DFT results

NaLaZr₂O₆ in #123, on the lattice of NaLaTi2O6 by PBEsol → mean distance to the nearest neighbour 2.078 Å, mean distance from the Zr site to its 6 nearest neighbours 1.951 Å
BiVS₄ in #187, +0.8% uniaxial strain along [11-20] by LDA → density of states within about 0.2 eV of the Fermi level 0.794 states/eV per atom, spin polarisation near the Fermi level -27.97 %, largest spin moment on one atom 0.599 μB
MgCdNF in P3m1, -1.5% biaxial strain in the (0001) plane by PBEsol → strain normal to the (0001) plane 1.491 %
Cs₂CuInCl₆ in #164 by PBE0 → calculated smallest direct gap 3.720 eV
Hf₂MoCN₂ in #156, -1.5% biaxial strain in the (0001) plane, other dimensions held by PBE+rVV10L → density of states within about 0.2 eV of the Fermi level 0.342 states/eV per atom, energy relative to the unstrained cell 9.956 meV/atom, mean in-plane stress, positive in tension -9.541 GPa
NbWTi₂O₈ in #10 by RPBE (remark: doubtful: it includes the strain energy of another functional's geometry) → energy of formation -2.35 eV/atom
silver sulfobromide in #146, on the lattice of Ag3SI by vdW-DF-cx (remark: doubtful) → hole mass (harmonic mean over directions) 1.178 m_e
WSe2, sheet, on the lattice of WS2 by PBE → calculated band gap 1.48 eV
FeCl2 in C2/m, +3% biaxial strain in the (001) plane, other dimensions held by rev-vdW-DF2 (remark: not the ground state) → largest spin moment on one atom 3.467 μB, energy relative to the unstrained cell 9.202 meV/atom, mean in-plane stress, positive in tension 2.507 GPa; vs measured: unstrained FeCl2 (hexagonal, R-3m): ordered moment 4.4 μB (for Fe, neutron diffraction)
alpha-Ga2O3 in R-3c by PBE (remark: without LO-TO splitting) → top optical phonon 643 cm-1; vs measured: Ga2O3 (corundum, R-3c): highest zone-centre phonon 686.7 cm⁻¹ (film, Raman scattering)
Ru2IrNi in Pmm2 by PET-OMat-S (machine-learned potential) → bulk modulus 285 GPa
KNbO3 in P4mm, -1.5% uniaxial strain along [110] by r2SCAN → volume 12.9 Å³/atom; vs measured: unstrained KNbO3 (P4mm): volume 12.98 Å³/atom (diffraction)
HfZrGe₂O₈ in #21 by SevenNet-0 (machine-learned potential) → shear modulus (Hill average) 51.00 GPa, Young's modulus (Hill average) 138.8 GPa, Poisson's ratio (Hill average) 0.361, longitudinal speed of sound in a polycrystal 6.327 km/s, transverse speed of sound in a polycrystal 2.952 km/s, elastic Debye temperature 422.6 K
SnTiO₄ in #216 by r2SCAN0 → calculated band gap 6.88 eV
L12-ordered CoNi₃ by PBEsol → elastic constant C12 182.7 GPa, elastic constant C44 153.0 GPa, largest spin moment on one atom 1.676 μB, Poisson's ratio (Hill average) 0.291, longitudinal speed of sound in a polycrystal 6.322 km/s, transverse speed of sound in a polycrystal 3.430 km/s; vs measured: CoNi3 (alloy, Fm-3m): ordered moment 1.9 μB (for Co, neutron diffuse scattering)
Ta3NbC4 in C2/m, -0.8% uniaxial strain along [010] by LDA → density of states within about 0.2 eV of the Fermi level 0.343 states/eV per atom
MnIrNiIn in #216 by revTPSS → density of states within about 0.2 eV of the Fermi level 0.567 states/eV per atom, mean Fermi velocity 4.132 10⁵ m/s, spin polarisation near the Fermi level -21.00 %, largest spin moment on one atom 3.597 μB
PtCoGe in #216 by PET-OMat-S (machine-learned potential) → bulk modulus 167 GPa
W4S5Se3 in P3m1, -1% biaxial strain in the (0001) plane by GFN1-xTB (tight binding) → mean electron mass 0.86 m_e
MoFeNi2P2 in Amm2, -2% biaxial strain in the (001) plane by SevenNet-0 (machine-learned potential) → energy relative to the unstrained cell 7.126 meV/atom, mean in-plane stress, positive in tension -4.999 GPa
Bi₂Sr₂MgCu₂O₈ in #139, at 4.5 GPa by PBE+D3(BJ) → calculated band gap 0.00 eV
PbMg₂SSe₂ in #164 by HSEsol → calculated band gap 1.56 eV
GaPSe₄ in #82, -3.6% biaxial strain in the (001) plane by revPBE+D3(BJ) (remark: doubtful: it relaxed to a cell whose proportions differ from the given one's by over 8%) → mean electron mass 0.70 m_e
Sc4InB2N7 in Cm, +1% biaxial strain in the (001) plane by BLYP → calculated smallest direct gap 1.085 eV